First-principles data

scandium orthoniobate (C2/m, #12) / DD-r²SCANH / theoretical width of the largest electronic gap close to EF: 5.871 eV / theoretical energy gap between occupied and unoccupied states: 5.871 eV; vs measured: ScNbO4 (monoclinic wolframite-type, P2/c): band gap 4.8 eV (powder, UV-vis diffuse reflectance)
MgCd₂Zn₃Te₆ (Pmm2, #25), neutral tellurium-site vacancy (V_Te) (site 4 of 6), 24-atom cell / HSE06 / theoretical width of the largest electronic gap close to EF: 1.821 eV / theoretical energy gap between occupied and unoccupied states: 1.821 eV
YGaAl₆N₈ (P-42m, #111), calcium atom occupying an yttrium lattice site (Ca_Y), 1 in 4 / HSE06 / theoretical width of the largest electronic gap close to EF: 3.367 eV / theoretical energy gap between occupied and unoccupied states: 0.000 eV / total magnetization of the cell: 1 Bohr magnetons / largest atomic spin magnetic moment: 0.119 Bohr magnetons
GeBi₂Te₄ (R-3m, #166), titanium atom occupying a bismuth lattice site (Ti_Bi), 1 in 8 / TASK / theoretical width of the largest electronic gap close to EF: 0.618 eV / theoretical energy gap between occupied and unoccupied states: 0.000 eV; vs measured: undoped GeBi2Te4 (R-3m): band gap 0.2 eV (0 K)
divanadium pentoxide (Fdd2, #43), neutral oxygen-site vacancy (v_O) (site 3 of 3), 28-atom cell / HSE06 (remark: doubtful: it relaxed to a cell whose proportions differ from the given one's by over 8%) / theoretical width of the largest electronic gap close to EF: 2.070 eV / theoretical energy gap between occupied and unoccupied states: 2.070 eV / total magnetization of the cell: 2 Bohr magnetons / largest atomic spin magnetic moment: 0.791 Bohr magnetons; vs measured: undoped V2O5 (orthorhombic Pmmn): optical gap 2.08 eV (powder, 300 K, UV-vis diffuse reflectance)
IrTe₆I₃ (R-3c, #167), bromine atom occupying an iodine lattice site (Br_I), 1 in 12 / r²SCAN+D3(BJ) / theoretical width of the largest electronic gap close to EF: 1.027 eV / theoretical energy gap between occupied and unoccupied states: 1.027 eV
Sr₂LaInTe₄ (P2/m, #10) / r²SCAN+D3(BJ)-ATM / theoretical width of the largest electronic gap close to EF: 0.284 eV / theoretical energy gap between occupied and unoccupied states: 0.284 eV
vacancy-ordered double perovskite rubidium hexaiodopalladate(IV) / r²SCANh / theoretical width of the largest electronic gap close to EF: 0.570 eV / theoretical energy gap between occupied and unoccupied states: 0.570 eV